Computed values

## V6C5 [Cmmm], no spin
r2SCAN results
mean atomic volume: 9.5 Å³/atom
measured: V6C5 (P3112): volume 9.79 Å³/atom (diffraction)

## GdAlO2 [P2_1/c]
r2SCAN results
mean atomic volume: 12.7 Å³/atom